DFT results

Q: What does DFT-LDA give for CuZn2Al(100) surface (Pmmn) (film 6.4 angstroms in thickness) (remark: doubtful: it includes the strain energy of another functional's geometry)?
A: The E_surf is 1.41 J m⁻².

Q: What does r2SCAN meta-GGA give for KTe(11-20) surface (P6_3/mmc) (film 8.3 angstroms in thickness)?
A: The E_surf is 0.27 J m⁻².

Q: What does SCAN+rVV10 give for LaIrSbO6 (P312)?
A: The maximum local spin moment is 0.635 μ_B.

Task: estimate the HSE06 hybrid DFT result for LaGe2TaO8 (I-4).
Answer: calculated maximum bandgap in the neighbourhood of the Fermi energy 4.801 eV and calculated HOMO-LUMO gap 4.801 eV

Q: What does DFT-LDA give for Li5Tl2 (R-3m)?
A: The N(E) within ~0.4 eV of E_F is 0.355 states/eV per atom.

Task: estimate the PET-MAD-S 1.6+D3(BJ) (machine-learned potential) result for HgZn3S3Se (R3m).
Answer: bulk modulus 68 GPa

Q: What does GGA-PBEsol give for Ni substituting for Co (next to 9 Co and 3 Ir) in IrCo2Ag (R-3m) (25% Ni)?
A: The cell length a is 2.657 angstrom, the cell length c is 51.27 angstrom, the average distance from the impurity site to the 12 nearest atoms is 2.577 angstrom and the ΔV_atom/V_atom is 0.101 %.

Task: estimate the r2SCAN+rVV10+SOC result for a Te(Sb) center (site 2 of 2) in GaAl3P2Sb2 (Cm) (substitution level 1/12) (remark: doubtful).
Answer: substitutional energy 0.21 eV

Q: What does HISS+SOC give for LuMoO4Cl (P-1)?
A: The calculated band gap is 4.81 eV.

Q: What does HSE06 hybrid DFT give for the (11-20) surface of KTlCl2 (R3m) (4.3 Å film)?
A: The ionisation energy is 6.18 eV.

Q: What does r2SCAN meta-GGA give for Ca2Ni (Cmcm)?
A: The N(E) within ~0.2 eV of E_F is 0.696 states/eV per atom.

Task: estimate the GGA-PBEsol result for Ti16Ta4Al8C11Cl (R3m).
Answer: N(E) within ~0.4 eV of E_F 0.375 states/eV per atom

Task: estimate the AM05 result for Rh5Co(10-10) surface (P-3m1) (film 9.2 angstroms in thickness).
Answer: work function 4.58 eV

Task: estimate the r2SCAN meta-GGA result for a Fe(Sn) center in SrSnO3 (Imma) (substitution level 1/6).
Answer: cell length a 5.661 angstrom, b-axis length 8.036 angstrom, cell length c 5.708 angstrom, average distance from the impurity site to the 6 nearest atoms 1.965 angstrom and ΔV_atom/V_atom -2.106 %

Task: estimate the r2SCAN meta-GGA result for a Ga(Al) center in Y2Cu3Zn4Al (P-4m2) (substitution level 1/4).
Answer: N(E) within ~0.4 eV of E_F 0.506 states/eV per atom

Task: estimate the HISS result for Se substituting for S (site 1 of 3) in In2S3 (P-1) (1 in 18).
Answer: calculated maximum bandgap in the neighbourhood of the Fermi energy 2.549 eV and calculated HOMO-LUMO gap 2.549 eV
As measured, undoped In2S3 (I41/amd) has a band gap of 2.12 eV (powder, optical characterisation).